{"formula": "pyrochlore-type lanthanum zirconate", "case": "+4.5% [001] uniaxial strain, lateral dimensions fixed", "xc": "r²SCAN", "calculated direct band gap [eV]": 4.433}
{"formula": "orthorhombic ordered HgSe0.75Te0.25", "sg": "Pmm2", "xc": "LDA", "wavenumber of the lowest-lying optical phonon at the Brillouin zone centre (negative if imaginary) [cm-1]": 17.29}
{"formula": "tetragonal ScAsO4 (scandium arsenate)", "sg": "I41/a", "xc": "GGA-PBEsol", "volume per atom [A^3/atom]": 10.3}
{"formula": "zabuyelite (lithium carbonate)", "case": "+0.8% (001) biaxial strain", "expt.": "unstrained Li2CO3 (C2/c): optical gap 7.5 eV (roughly, between 7.1 and 7.6 eV by the onset's assumed shape, at 295 K, by reflection electron energy loss spectroscopy)", "xc": "HSE06@PBE", "calculated energy gap [eV]": 7.20}
{"formula": "orthorhombic LaAlO3 (lanthanum aluminate)", "sg": "Imma", "case": "+3.6% (001) biaxial strain", "expt.": "unstrained LaAlO3 (perovskite, R-3c): band gap 5.6 eV", "xc": "GGA-PBE", "calculated direct band gap [eV]": 3.912}
{"formula": "cubic Au1 Hg3", "sg": "Pm-3m", "xc": "GGA-PBEsol", "near-Fermi-level density of states (DOS, window half-width ≈ 0.2 eV) [states/eV per atom]": 0.383}
{"formula": "tetragonal ordered Sn0.5Ge0.5O", "sg": "P4mm", "xc": "rVV10", "volume per atom [A^3/atom]": 16.8}
{"formula": "TaNbCN", "sg": "R3m", "case": "+2% biaxial strain in the (10-10) plane, other dimensions held", "xc": "GGA-PBE", "near-Fermi-level density of states (DOS, window half-width ≈ 0.2 eV) [states/eV per atom]": 0.299, "average vF [10⁵ m/s]": 7.513, "E_strain [meV per atom]": 18.25, "avg. in-plane stress (+ = tension) [GPa]": 12.48}
{"formula": "orthorhombic B2 Ir1 V2", "sg": "Pnnm", "xc": "GGA-PBE", "formation energy from the elements [eV/atom]": -0.70}
{"formula": "tetragonal As1 Ga4 P2 Sb1", "sg": "P-42m", "xc": "SevenNet-0 (machine-learned potential)", "formation energy from the elements [eV/atom]": -0.31}
{"formula": "cubic C3 Hf4 N1", "sg": "Pm-3m", "xc": "PET-OMat-S (machine-learned potential)", "B0 [GPa]": 246}
{"formula": "hexagonal Na1 P1 Zn1", "sg": "P63mc", "case": "lattice fixed to that of NaSnP", "xc": "GGA-PBEsol", "average nearest-neighbor distance ⟨dNN⟩ [Å]": 2.498, "⟨d⟩ from the Zn site to its 3 NNs [Å]": 2.244}